DFT results

* Ba₂CuF₆ (space group Cmce): r2SCAN V/N 15.0 A^3/atom [lab value: volume 15.09 Å³/atom (diffraction)]
* SrIrAs (space group P2₁3): r2SCAN V/N 23.3 A^3/atom
* NiBeGa2 (space group P4mm): r2SCAN V/N 12.7 A^3/atom
* CoFeCl₆ (space group P2/m): r²SCAN+rVV10 V/N 21.6 A^3/atom
* LiSnCl3 (space group R3c): r²SCAN+rVV10 V/N 24.3 A^3/atom
* HgSnF8 (space group Cmmm): optB86b-vdW V/N 15.1 A^3/atom
* ScBeSi (space group P6₃/mmc): r2SCAN V/N 15.1 A^3/atom
* KAuTe (space group Pmma): r²SCAN+rVV10 V/N 32.8 A^3/atom [lab value: KAuTe (P63/mmc): volume 30.36 Å³/atom (diffraction)]
* lithium cadmium vanadate (space group Cmcm): r²SCAN+U V/N 12.3 A^3/atom
* LiCaSb (space group F-43m): r²SCAN+rVV10 V/N 29.5 A^3/atom
* chromium(II,III) fluoride (space group Fmmm): PBE V/N 16.4 A^3/atom [lab value: Cr2F5 (C2/c): volume 12.85 Å³/atom (diffraction)]
* LiZr₃N₄ (space group R3̄m): r2SCAN V/N 12.4 A^3/atom